Simulation summary

## LaOBr (space group P4/nmm, tetragonal)
r2SCAN results
highest Γ-point phonon frequency without LO–TO splitting: 454 cm⁻¹
frequency of the most intense Raman mode in the 120–400 cm⁻¹ range: 313 cm⁻¹
Raman efficiency of the most intense line between 120 and 400 cm⁻¹: 143.9 10⁻⁹ per cm and steradian
combined scattering efficiency of all Raman peaks from 120 to 400 cm⁻¹ (longitudinal optical phonons omitted): 167.9 10⁻⁹ per cm and steradian
peak area of the strongest Raman mode in the 120–400 cm⁻¹ region normalized to the area of the entire spectrum: 30 %

## SnBr2 (space group Pnma)
r2SCAN+rVV10 results
highest Γ-point phonon frequency without LO–TO splitting: 179 cm⁻¹
strongest Raman mode frequency: 145 cm⁻¹
differential Raman cross-section per unit volume of the most intense peak above 50 cm⁻¹: 2351.0 10⁻⁹ per cm and steradian
differential Raman cross-section per unit volume summed over all non-LO lines above 50 cm⁻¹: 5903.3 10⁻⁹ per cm and steradian
Raman peak area ratio A_strongest/A_total for non-LO modes above 50 cm⁻¹: 40 %

## NaBaCoH6 (space group F-43m, cubic)
r2SCAN results
highest Γ-point phonon frequency without LO–TO splitting: 1801 cm⁻¹
position of the strongest IR band: 1599 cm⁻¹
IR intensity ratio I_max/ΣI: 84 %
band strength A of the most intense infrared absorption: 5194 km/mol per formula unit
volume-normalised total infrared band strength: 56.76 km/mol per Å³

## SrPd2As2 (space group I4/mmm, tetragonal)
r2SCAN+rVV10 results
highest Γ-point phonon frequency without LO–TO splitting: 212 cm⁻¹
lowest optic-mode frequency ω_opt,min: 39 cm⁻¹
in-phase vibration frequency of Sr and its periodic replicas: 114 cm⁻¹

## chernovite (YAsO4)
r2SCAN results
highest Γ-point phonon frequency without LO–TO splitting: 887 cm⁻¹
frequency of the most intense Raman mode in the 700–1400 cm⁻¹ range: 887 cm⁻¹
Raman efficiency of the most intense line between 700 and 1400 cm⁻¹: 182.2 10⁻⁹ per cm and steradian
combined scattering efficiency of all Raman peaks from 700 to 1400 cm⁻¹ (longitudinal optical phonons omitted): 314.4 10⁻⁹ per cm and steradian
peak area of the strongest Raman mode in the 700–1400 cm⁻¹ region normalized to the area of the entire spectrum: 39 %
observed: highest zone-centre phonon 888 cm⁻¹ (powder, Raman)

## Rb2Mg4P3 (space group P-3m1, trigonal)
r2SCAN results
highest Γ-point phonon frequency without LO–TO splitting: 376 cm⁻¹
lowest optic-mode frequency ω_opt,min: 38 cm⁻¹
in-phase vibration frequency of Rb and its periodic replicas: 59 cm⁻¹

## TmAl3 (space group Pm-3m)
r2SCAN results
highest Γ-point phonon frequency without LO–TO splitting: 290 cm⁻¹
lowest optic-mode frequency ω_opt,min: 186 cm⁻¹
RMS phonon frequency: 216 cm⁻¹

## γ-SnF2
r2SCAN+rVV10 results
highest Γ-point phonon frequency without LO–TO splitting: 448 cm⁻¹
frequency of the most intense Raman mode in the 120–400 cm⁻¹ range: 368 cm⁻¹
Raman efficiency of the most intense line between 120 and 400 cm⁻¹: 105.0 10⁻⁹ per cm and steradian
combined scattering efficiency of all Raman peaks from 120 to 400 cm⁻¹ (longitudinal optical phonons omitted): 156.6 10⁻⁹ per cm and steradian
peak area of the strongest Raman mode in the 120–400 cm⁻¹ region normalized to the area of the entire spectrum: 27 %

## SnBrF (space group Pnma, orthorhombic)
r2SCAN+rVV10 results
highest Γ-point phonon frequency without LO–TO splitting: 320 cm⁻¹
strongest Raman mode frequency: 156 cm⁻¹
differential Raman cross-section per unit volume of the most intense peak above 50 cm⁻¹: 1531.9 10⁻⁹ per cm and steradian
differential Raman cross-section per unit volume summed over all non-LO lines above 50 cm⁻¹: 2756.6 10⁻⁹ per cm and steradian
Raman peak area ratio A_strongest/A_total for non-LO modes above 50 cm⁻¹: 56 %

## ScPtH3 (space group Cmcm)
r2SCAN results
highest Γ-point phonon frequency without LO–TO splitting: 1483 cm⁻¹
lowest optic-mode frequency ω_opt,min: 80 cm⁻¹
in-phase vibration frequency of H and its periodic replicas: 1028 cm⁻¹

## cubic BaCl2 (space group Fm-3m, cubic)
r2SCAN results
highest Γ-point phonon frequency without LO–TO splitting: 164 cm⁻¹
frequency of the most intense Raman mode in the 120–400 cm⁻¹ range: 164 cm⁻¹
Raman efficiency of the most intense line between 120 and 400 cm⁻¹: 147.1 10⁻⁹ per cm and steradian
combined scattering efficiency of all Raman peaks from 120 to 400 cm⁻¹ (longitudinal optical phonons omitted): 147.1 10⁻⁹ per cm and steradian
peak area of the strongest Raman mode in the 120–400 cm⁻¹ region normalized to the area of the entire spectrum: 100 %

## dibasic lead sulfate (Pb3O2(SO4)) (space group P2_1/m, monoclinic)
r2SCAN+rVV10 results
highest Γ-point phonon frequency without LO–TO splitting: 1139 cm⁻¹
frequency of the most intense Raman mode in the 120–400 cm⁻¹ range: 143 cm⁻¹
Raman efficiency of the most intense line between 120 and 400 cm⁻¹: 377.2 10⁻⁹ per cm and steradian
combined scattering efficiency of all Raman peaks from 120 to 400 cm⁻¹ (longitudinal optical phonons omitted): 637.0 10⁻⁹ per cm and steradian
peak area of the strongest Raman mode in the 120–400 cm⁻¹ region normalized to the area of the entire spectrum: 31 %

## Li5NiCuSi2 (space group P3m1, trigonal)
r2SCAN results
highest Γ-point phonon frequency without LO–TO splitting: 501 cm⁻¹
lowest optic-mode frequency ω_opt,min: 107 cm⁻¹
RMS phonon frequency: 324 cm⁻¹

## NaLaRhH5 (space group P4/nmm, tetragonal)
r2SCAN results
highest Γ-point phonon frequency without LO–TO splitting: 1845 cm⁻¹
position of the strongest IR band: 1545 cm⁻¹
IR intensity ratio I_max/ΣI: 48 %
band strength A of the most intense infrared absorption: 3108 km/mol per formula unit
volume-normalised total infrared band strength: 63.66 km/mol per Å³

## IOF3 (space group P212121)
r2SCAN+rVV10 results
highest Γ-point phonon frequency without LO–TO splitting: 824 cm⁻¹
frequency of the most intense Raman mode in the 120–400 cm⁻¹ range: 285 cm⁻¹
Raman efficiency of the most intense line between 120 and 400 cm⁻¹: 45.5 10⁻⁹ per cm and steradian
combined scattering efficiency of all Raman peaks from 120 to 400 cm⁻¹ (longitudinal optical phonons omitted): 197.6 10⁻⁹ per cm and steradian
peak area of the strongest Raman mode in the 120–400 cm⁻¹ region normalized to the area of the entire spectrum: 3 %

## BaCu2As2 (space group I4/mmm, tetragonal)
r2SCAN+rVV10 results
highest Γ-point phonon frequency without LO–TO splitting: 194 cm⁻¹

## K2LiCoCl6 (space group P-3m1, trigonal)
r2SCAN+rVV10 results
highest Γ-point phonon frequency without LO–TO splitting: 394 cm⁻¹
strongest Raman mode frequency: 305 cm⁻¹
differential Raman cross-section per unit volume of the most intense peak above 50 cm⁻¹: 479.8 10⁻⁹ per cm and steradian
differential Raman cross-section per unit volume summed over all non-LO lines above 50 cm⁻¹: 1156.3 10⁻⁹ per cm and steradian
Raman peak area ratio A_strongest/A_total for non-LO modes above 50 cm⁻¹: 41 %

## BiBrF2 (space group P2_1/m, monoclinic)
r2SCAN+rVV10 results
highest Γ-point phonon frequency without LO–TO splitting: 430 cm⁻¹
frequency of the most intense Raman mode in the 120–400 cm⁻¹ range: 163 cm⁻¹
Raman efficiency of the most intense line between 120 and 400 cm⁻¹: 85.1 10⁻⁹ per cm and steradian
combined scattering efficiency of all Raman peaks from 120 to 400 cm⁻¹ (longitudinal optical phonons omitted): 202.6 10⁻⁹ per cm and steradian
peak area of the strongest Raman mode in the 120–400 cm⁻¹ region normalized to the area of the entire spectrum: 0.0 %

## Na2Au8InAl7 (space group I222)
r2SCAN results
highest Γ-point phonon frequency without LO–TO splitting: 408 cm⁻¹
lowest optic-mode frequency ω_opt,min: 17 cm⁻¹
in-phase vibration frequency of Na and its periodic replicas: 80 cm⁻¹

## Na2ZnS2 (space group Ibam)
r2SCAN results
highest Γ-point phonon frequency without LO–TO splitting: 320 cm⁻¹
strongest Raman mode frequency: 317 cm⁻¹
differential Raman cross-section per unit volume of the most intense peak above 50 cm⁻¹: 107.0 10⁻⁹ per cm and steradian
differential Raman cross-section per unit volume summed over all non-LO lines above 50 cm⁻¹: 248.5 10⁻⁹ per cm and steradian
Raman peak area ratio A_strongest/A_total for non-LO modes above 50 cm⁻¹: 43 %

## GeH3F (space group Cmc2_1, orthorhombic)
r2SCAN+rVV10 results
highest Γ-point phonon frequency without LO–TO splitting: 2232 cm⁻¹

## Cs2ZrF6 (space group Fm-3m)
r2SCAN results
highest Γ-point phonon frequency without LO–TO splitting: 574 cm⁻¹
position of the strongest IR band: 508 cm⁻¹
IR intensity ratio I_max/ΣI: 68 %
band strength A of the most intense infrared absorption: 1272 km/mol per formula unit
volume-normalised total infrared band strength: 9.48 km/mol per Å³

## TiOF2 (space group Cc, monoclinic)
r2SCAN+rVV10 results
highest Γ-point phonon frequency without LO–TO splitting: 974 cm⁻¹
frequency of the most intense Raman mode in the 120–400 cm⁻¹ range: 276 cm⁻¹
Raman efficiency of the most intense line between 120 and 400 cm⁻¹: 449.0 10⁻⁹ per cm and steradian
combined scattering efficiency of all Raman peaks from 120 to 400 cm⁻¹ (longitudinal optical phonons omitted): 1151.8 10⁻⁹ per cm and steradian
peak area of the strongest Raman mode in the 120–400 cm⁻¹ region normalized to the area of the entire spectrum: 17 %

## KNbO3 (space group R-3, rhombohedral)
r2SCAN results
highest Γ-point phonon frequency without LO–TO splitting: 787 cm⁻¹
frequency of the most intense Raman mode in the 120–400 cm⁻¹ range: 158 cm⁻¹
Raman efficiency of the most intense line between 120 and 400 cm⁻¹: 92.2 10⁻⁹ per cm and steradian
combined scattering efficiency of all Raman peaks from 120 to 400 cm⁻¹ (longitudinal optical phonons omitted): 251.0 10⁻⁹ per cm and steradian
peak area of the strongest Raman mode in the 120–400 cm⁻¹ region normalized to the area of the entire spectrum: 12 %
observed: KNbO3 (orthorhombic perovskite, Amm2): highest zone-centre phonon 600 cm⁻¹ (ceramic, 300 K, Raman)